Calculations on wurtzite ZnSe (P63mc) with HSE06 yield a calculated minimum direct band gap of 2.38 eV, a volumetric mass density of 5.17 g/cm^3 and a formation energy with respect to competing phases of -536 meV/atom. When it is measured, the band gap is 2.8 eV (wurtzite, 0 K, direct) and the density is 5.266 g/cm³ (wurtzite).
With HSE06, we obtain for GaGe<sub>2</sub>Si<sub>4</sub>As (R3m) a calculated minimum direct band gap of 1.59 eV.
With r²SCAN, we obtain for BeAl<sub>2</sub>Si<sub>3</sub>O<sub>10</sub> (P-1) a calculated minimum direct band gap of 6.49 eV.
With HSE06, we obtain for hollandite TiO2 (I4/m) a calculated minimum direct band gap of 4.25 eV. Experiment gives TiO2 (anatase, I41/amd) a smallest direct gap of 3.98 eV (experiment quoted from earlier work).